compound; space group; theory; remark; result; expt.
MgNiSc3N4; Cmcm; r²SCAN; -; "maximum local moment m_max 0.71 μ_B; magnetisation μ_0M 0.11 T; Fermi-level spin polarization magnitude 96 %; E(lowest non-FM order) − E(FM) 4 meV per magnetic atom"; -
FeZn3; R-3m; r²SCAN; -; "maximum local moment m_max 2.73 μ_B; magnetisation μ_0M 0.00 T; Fermi-level spin polarization magnitude 0.00 %; E(lowest non-FM order) − E(FM) -34 meV per magnetic atom"; -
PtAl2V2Te7; R3m; r²SCAN+D4; -; "maximum local moment m_max 2.48 μ_B; magnetisation μ_0M 0.00 T; E(lowest non-FM order) − E(FM) -94.8 meV per magnetic atom"; -
ordered NiTe0.5S1.5; P-3m1; r²SCAN+rVV10; -; "maximum local moment m_max 0.41 μ_B; magnetisation μ_0M 0.00 T; Fermi-level spin polarization magnitude 0.00 %; E(lowest non-FM order) − E(FM) -5 meV per magnetic atom"; -
AuIr3O8; Cmmm; r²SCAN; -; "maximum local moment m_max 0.24 μ_B; magnetisation μ_0M 0.00 T; Fermi-level spin polarization magnitude 0.00 %; E(lowest non-FM order) − E(FM) -12 meV per magnetic atom"; -
TaMo2O6; P4_2nm; r²SCAN+U; -; "maximum local moment m_max 1.69 μ_B; magnetisation μ_0M 0.00 T"; -
Ti3Ge; Cmcm; r²SCAN; the magnetic order is undecided; "maximum local moment m_max 0.76 μ_B; magnetisation μ_0M 0.00 T; Fermi-level spin polarization magnitude 0.00 %; E(lowest non-FM order) − E(FM) -1 meV per magnetic atom"; -
Co4Mn19S14; Amm2; r²SCAN; -; "maximum local moment m_max 4.22 μ_B; magnetisation μ_0M 0.36 T; Fermi-level spin polarization magnitude 82 %; E(lowest non-FM order) − E(FM) -127 meV per magnetic atom"; -
MnZnAl2Sb2Te2; R3m; r²SCAN+rVV10; -; "maximum local moment m_max 4.31 μ_B; magnetisation μ_0M 0.00 T; E(lowest non-FM order) − E(FM) -62 meV per magnetic atom"; -
Lu2Mn2O7; Fd-3m; r²SCAN+U; -; "maximum local moment m_max 2.69 μ_B; magnetisation μ_0M 0.59 T; E(lowest non-FM order) − E(FM) 5 meV per magnetic atom"; saturation moment per atom = 0.4727 μB (powder, 5 K, magnetization versus field)
Hf3V; P6_3/mmc; GGA-PBEsol; -; "maximum local moment m_max 1.20 μ_B; magnetisation μ_0M 0.18 T; Fermi-level spin polarization magnitude 23 %; E(lowest non-FM order) − E(FM) 15 meV per magnetic atom"; -
CdMn5Al4As4Se6; Pm; r²SCAN; -; "maximum local moment m_max 4.25 μ_B; magnetisation μ_0M 0.00 T; E(lowest non-FM order) − E(FM) -120 meV per magnetic atom"; -
SrPt2O4; P4_2/mmc; r²SCAN; -; "maximum local moment m_max 0.24 μ_B; magnetisation μ_0M 0.00 T; Fermi-level spin polarization magnitude 0.00 %; E(lowest non-FM order) − E(FM) -6 meV per magnetic atom"; -
KLa2Mn2O7; I4/mmm; r²SCAN; the magnetic order is undecided; "maximum local moment m_max 2.91 μ_B; magnetisation μ_0M 0.00 T; Fermi-level spin polarization magnitude 0.00 %; E(lowest non-FM order) − E(FM) 0.0 meV per magnetic atom"; -
Co3Ni2; R-3m; r²SCAN; -; "maximum local moment m_max 1.97 μ_B; magnetisation μ_0M 1.52 T; Fermi-level spin polarization magnitude 70 %; E(lowest non-FM order) − E(FM) 18 meV per magnetic atom"; Ni0.4Co0.6 (alloy, fcc, Fm-3m): saturation magnetisation = 1.4 T
TaV2O6; P4_2/mnm; r²SCAN+U; -; "maximum local moment m_max 1.46 μ_B; magnetisation μ_0M 0.37 T; E(lowest non-FM order) − E(FM) 5 meV per magnetic atom"; -
FeCo4Al; C2/m; r²SCAN; -; "maximum local moment m_max 2.99 μ_B; magnetisation μ_0M 1.65 T; Fermi-level spin polarization magnitude 60 %; E(lowest non-FM order) − E(FM) 58 meV per magnetic atom"; -
NiMn3N4; Pm-3m; r²SCAN; -; "maximum local moment m_max 3.23 μ_B; magnetisation μ_0M 0.35 T; Fermi-level spin polarization magnitude 1 %"; -
VW6O12; R-3; r²SCAN; -; "maximum local moment m_max 1.85 μ_B; magnetisation μ_0M 0.00 T; E(lowest non-FM order) − E(FM) -3 meV per magnetic atom"; -
Nb2VO6; P4_2/mnm; r²SCAN+U+rVV10; -; "maximum local moment m_max 2.01 μ_B; magnetisation μ_0M 0.00 T; E(lowest non-FM order) − E(FM) -14 meV per magnetic atom"; -
Mn2PtO6; Pbcn; r²SCAN+U; -; "maximum local moment m_max 2.57 μ_B; magnetisation μ_0M 0.00 T; E(lowest non-FM order) − E(FM) -22 meV per magnetic atom"; -
Mg3Ni4O8; R-3m; r²SCAN+U; -; "maximum local moment m_max 1.70 μ_B; magnetisation μ_0M 0.00 T; E(lowest non-FM order) − E(FM) -2 meV per magnetic atom"; -
Mn3Ni5Sn4; P-3m1; r²SCAN; -; "maximum local moment m_max 3.89 μ_B; magnetisation μ_0M 0.00 T; Fermi-level spin polarization magnitude 0.00 %; E(lowest non-FM order) − E(FM) -10 meV per magnetic atom"; -
AlIr2O6; Pnnm; r²SCAN; the magnetic order is undecided; "maximum local moment m_max 0.24 μ_B; magnetisation μ_0M 0.00 T; Fermi-level spin polarization magnitude 0.00 %; E(lowest non-FM order) − E(FM) -2 meV per magnetic atom"; -